{"formula": "AgIn3", "sg": "Pmmn", "xc": "r²SCAN", "D(E) averaged from about 0.2 eV below to about 0.2 eV above EF [states/eV per atom]": 0.374}
{"formula": "zircon-type LuVO4", "case": "+1% uniaxial strain along [110]", "experiment": "unstrained LuVO4 (I41/amd): band gap = 3.8 eV (single crystal)", "xc": "PBEsol", "calculated minimum vertical band gap [eV]": 2.876}
{"formula": "Bi2SSe2", "sg": "R3m", "xc": "rev-vdW-DF2", "isotropic shear modulus μ (Hill approximation) [GPa]": 21.91, "Hill Young's modulus EH [GPa]": 54.51, "C11 [GPa]": 84.59, "C12 [GPa]": 24.31, "C13 [GPa]": 21.68}
{"formula": "MoRu3Ni2", "sg": "Amm2", "case": "-2% uniaxial strain along [100]", "xc": "r²SCAN", "D(E) averaged from about 0.2 eV below to about 0.2 eV above EF [states/eV per atom]": 0.983, "strain energy per atom [meV per atom]": 6.885, "axial stress under uniaxial loading (tensile positive) [GPa]": -8.388}
{"formula": "BaCoSeSO8", "sg": "Cm", "case": "spins up-up-down", "xc": "HSE06", "largest on-site spin moment [μB]": 2.740}
{"formula": "CrIr2Ge", "sg": "Fm-3m", "xc": "PBEsol", "D(E) averaged from about 0.2 eV below to about 0.2 eV above EF [states/eV per atom]": 0.736, "⟨vF⟩ [10⁵ m/s]": 2.320, "degree of spin polarisation around EF [%]": 75.72, "largest on-site spin moment [μB]": 2.832}
{"formula": "PbMgAsO4F", "sg": "C2/c", "xc": "B3LYP", "calculated minimum vertical band gap [eV]": 5.288}
{"formula": "KPH", "sg": "P1", "case": "-3% uniaxial strain along [100]", "xc": "GW (G0W0@r2SCAN)", "calculated VBM–CBM gap [eV]": 3.45}
{"formula": "TaNi7", "sg": "P-6m2", "xc": "MACE-MPA-0 (machine-learned potential)", "isotropic shear modulus μ (Hill approximation) [GPa]": 74.24, "Hill Young's modulus EH [GPa]": 198.7, "C11 [GPa]": 313.6, "C12 [GPa]": 176.6, "C13 [GPa]": 126.4, "C33 [GPa]": 352.6}
{"formula": "ZrSnSe4", "case": "two-dimensional crystal, -1% biaxial strain in its plane", "xc": "LDA (VWN)+SOC", "D(E) averaged from about 0.2 eV below to about 0.2 eV above EF [states/eV per atom]": 0.220}
{"formula": "Ir3Co4", "sg": "R3m", "xc": "PET-OMat-S (machine-learned potential)", "lowest optical phonon frequency at Γ (imaginary shown as negative) [1/cm]": 51.70}
{"formula": "Mg2HfGeO6", "sg": "R3", "case": "R3 order with 23% unlike pairs", "xc": "HSE06", "formation energy [eV atom⁻¹]": -2.70}
{"formula": "Hf4SnS7Se3", "sg": "P3m1", "case": "+0.8% uniaxial strain along [11-20]", "xc": "r2SCAN+D3(BJ)", "volume per atom [Å3/atom]": 23.4}
{"formula": "SiIBr2", "sg": "C2/m", "xc": "MACE-MPA-0+D3(BJ) (machine-learned potential)", "lowest optical phonon frequency at Γ (imaginary shown as negative) [1/cm]": 24.36}
{"formula": "YLuCd2P2O2", "sg": "P2/m", "xc": "PBEsol", "conduction-band effective mass [m_0]": 0.29}
{"formula": "La4Ge2SSe", "sg": "Imma", "case": "Imma order with 46% unlike pairs", "xc": "HSE06", "calculated VBM–CBM gap [eV]": 0.00}
{"formula": "In6Te2Se3S", "sg": "P3m1", "xc": "TASK", "calculated VBM–CBM gap [eV]": 1.07}
{"formula": "Ti2CuAl", "sg": "P21/m", "case": "+2.4% uniaxial strain along [100]", "xc": "r²SCAN", "first-shell Cu bond distance (max.) [angstrom]": 3.135, "mean transverse strain ε_trans [%]": -0.735}
{"formula": "PdAg2F5", "sg": "C2/m", "xc": "PBEsol", "D(E) averaged from about 0.2 eV below to about 0.2 eV above EF [states/eV per atom]": 0.180}
{"formula": "Al4BN4Sb", "sg": "R3m", "case": "at 1 GPa", "xc": "LDA", "D(E) averaged from about 0.2 eV below to about 0.2 eV above EF [states/eV per atom]": 0.119}
{"formula": "CaH2S2", "sg": "P-3m1", "case": "on the lattice of SrH2S2", "xc": "HSE06", "calculated minimum vertical band gap [eV]": 4.699}
{"formula": "Zr2SnS6", "sg": "P-3m1", "case": "-1.2% biaxial strain in the (0001) plane", "xc": "HSE06+D3", "conduction-band effective mass [m_0]": 0.56}
{"formula": "Sc6WO12", "sg": "R-3", "case": "-2% uniaxial strain along [1-100]", "experiment": "unstrained Sc6WO12 (R-3): volume = 11.64 Å³/atom (diffraction)", "xc": "HSE06", "volume per atom [Å3/atom]": 11.3}
{"formula": "CaScAgTe3", "sg": "Cmcm", "xc": "PET-OMAD-S (machine-learned potential)", "volume per atom [Å3/atom]": 26.6}
{"formula": "SrAu3", "sg": "R-3m", "xc": "LDA", "calculated VBM–CBM gap [eV]": 0.00}
{"formula": "BaScIrO6", "sg": "P312", "xc": "MACE-MPA-0 (machine-learned potential)", "bulk modulus B [GPa]": 72}
{"formula": "Fe3Pd", "sg": "Cmmm", "xc": "PET-OMat-S (machine-learned potential)", "formation energy [eV atom⁻¹]": 0.04}
{"formula": "FeCo3", "sg": "P63/mmc", "xc": "HSE06", "formation energy [eV atom⁻¹]": -0.15}
{"formula": "MgZnSe2", "sg": "I-42d", "xc": "PBEsol", "calculated minimum vertical band gap [eV]": 1.870}
{"formula": "ScInAl2N4", "sg": "P3m1", "xc": "LDA", "average high-frequency dielectric constant": 5.918, "polarization-averaged long-wavelength refractive index": 2.433}
{"formula": "RhGa2", "sg": "P4/mmm", "xc": "PBEsol", "volume per atom [Å3/atom]": 16.8}
{"formula": "InCuGaF6", "sg": "P312", "xc": "PET-MAD-S 1.6 (machine-learned potential)", "volume per atom [Å3/atom]": 13.7}